First-principles data

Crystal, Space group, System, observed, Theory, Remark, Result
CaTiN2, #59, -, "a = 3.613 Å (293 K, diffraction, on the paper's own axes)", HSE, -, lattice parameter a 3.659 Å; lattice constant b 3.867 Å; c-axis lattice parameter 7.525 Å; density 3.617 g/cm³; average distance from each atom to its closest neighbor 2.007 Å; shortest nearest-neighbor distance 1.823 Å
Ca2Al3Si4, #4, "neutral vacant Al site (7-fold site), 36-atom cell, from the pure elements", -, r2SCAN-L, doubtful: it includes the strain energy of another functional's geometry, formation energy E_f -0.35 eV
CrFe4Al6, #71, -, -, GGA-PBEsol, -, magnetization M 0.46 μB/atom
SrCaHf2O6, #44, "Zr-for-Hf substitution, 1 in 6", -, r2SCAN+rVV10, -, calculated largest gap near EF 4.588 eV; calculated electronic gap between occupied and empty levels 4.588 eV
RhCu5(010) slab, #12, 5.4 Å film, -, r²SCAN, -, workfunction 4.71 eV
AgCu2, #227, "neutral Cu antisite on the Ag site, 48-atom cell", -, r²SCAN, -, average outward breathing displacement of the defect's nearest neighbours -0.030 Å; max. displacement of host atoms 0.041 Å
Mg2Cd3Se5, I-4m2, "As substituting for Se (site 1 of 3), 1 in 25", -, HSE, doubtful: it includes the strain energy of another functional's geometry, substitution energy 2.78 eV
Ba5Bi2OTe, #123, "I-for-Te substitution, 1 in 4", -, GGA-PBEsol, -, calculated largest gap near EF 0.302 eV; calculated electronic gap between occupied and empty levels 0.000 eV
Co2ZrSi2, #139, -, -, r²SCAN, -, lattice parameter a 3.718 Å; c-axis lattice parameter 9.608 Å
ZrRhAs(110) slab, #216, 8.5 Å film, -, GGA-PBEsol, -, conduction band minimum below the vacuum level 3.83 eV
Hg2NbF6, #162, "neutral Nb antisite on the Hg site, 27-atom cell", -, GGA-PBEsol, doubtful: the cell isn't fully relaxed, electronic DOS in a window of about ±0.4 eV centered on the Fermi energy 0.290 states/eV per atom
Zr5RuFe4(110) slab, #123, 6.7 Å film, -, MACE-MPA-0 (machine-learned potential), -, surface energy γ 1.85 J/m^2
HgGeSe, Pmn21, "(110) surface, 6.6 Å film", -, HSE, -, calculated band gap 0.78 eV
CoAu2AgIn, P3m1, "Ru substituting for Co, 1 in 6", -, GGA-PBEsol, -, lattice parameter a 4.348 Å; c-axis lattice parameter 5.525 Å; mean distance between the dopant and its 11 nearest neighbours 2.783 Å; change in average atomic volume 0.831 %
Cs4FeO3, P-1, "Al substituting for Fe, 1 in 4", -, HSE, -, calculated largest gap near EF 1.056 eV; calculated electronic gap between occupied and empty levels 0.464 eV; maximum spin magnetic moment on a single atom 3.424 μ_B
CsK2Au2, Cmc21, "(100) surface, 5.1 Å film", -, HSE12s, -, calculated band gap 0.00 eV
cesium copper tribromide(100) slab, #139, 3.7 Å film, -, GGA-PBEsol, -, surface energy γ 0.19 J/m^2
Fe2Al(0001) slab, #164, 5.1 Å film, -, HSE, -, magnetization M 1.78 μB/atom
europium stannate pyrochlore, -, "S-for-O substitution (next to 4 Eu), 1 in 28", -, MACE-MPA-0 (machine-learned potential), -, substitution energy 4.11 eV
GaAl5As6, #25, "neutral vacant Al site (site 3 of 3), 24-atom cell, from the pure elements", -, LDA, doubtful: it includes the strain energy of another functional's geometry, formation energy E_f 4.06 eV
MoPd2, Cmcm, "(100) surface, 16.4 Å film", -, r2SCAN+SOC, -, workfunction 4.97 eV
IrAu2Zn5, C2/m, "neutral Au vacancy, 32-atom cell, from the pure elements", -, HSE, doubtful: it includes the strain energy of another functional's geometry, formation energy E_f 0.44 eV
Sr2Ag2ZrSe4S, Cm, -, -, BLYP, doubtful: it includes the strain energy of another functional's geometry, ΔH_mix relative to Sr2Ag2ZrS5 (C2/m) and Sr2Ag2ZrSe5 (C2/m) 4.555 meV/atom
Ta2MoN3, Pmc21, "neutral N vacancy (next to 4 Mo and 1 Ta), 24-atom cell", -, GGA-PBEsol, -, electronic DOS in a window of about ±0.4 eV centered on the Fermi energy 0.330 states/eV per atom
Cu2SnCl6, #146, "O-for-Cl substitution (site 2 of 2), 1 in 24", -, rVV10, -, calculated electronic gap between occupied and empty levels 0.027 eV
Be2SnGeAs4, #82, "Si-for-Ge substitution, 1 in 4", -, r2SCAN+rVV10, -, substitution energy -0.18 eV
thallium oxychloride, -, "S-for-Cl substitution in a sheet, 1 in 8", -, HSE, -, substitution energy 2.29 eV
KInF3, R-3, -, -, GGA-PBEsol, -, calculated band gap 2.90 eV
BeZnTe2, #8, "In-for-Zn substitution (site 2 of 2), 1 in 8", -, SevenNet-0+D3(BJ) (machine-learned potential), -, substitution energy 0.21 eV
MgMoN2, #194, "Ni-for-Mo substitution, 1 in 8", -, r²SCAN, -, lattice parameter a 2.935 Å; c-axis lattice parameter 10.46 Å; mean distance between the dopant and its 6 nearest neighbours 2.161 Å; change in average atomic volume 0.305 %
Co2Pt5Ni3, #12, -, -, GGA-PBEsol, -, electronic DOS in a window of about ±0.2 eV centered on the Fermi energy 1.251 states/eV per atom; near-EF spin polarization -56.15 %; Hill shear modulus 115.0 GPa; aggregate Young's modulus Y (VRH) 299.8 GPa; maximum spin magnetic moment on a single atom 1.949 μ_B; Hill-averaged Poisson ratio 0.303
NdTeCl, -, "slab model of the (001) surface, about 8 Å thick", -, HSE, -, maximum spin magnetic moment on a single atom 2.872 μ_B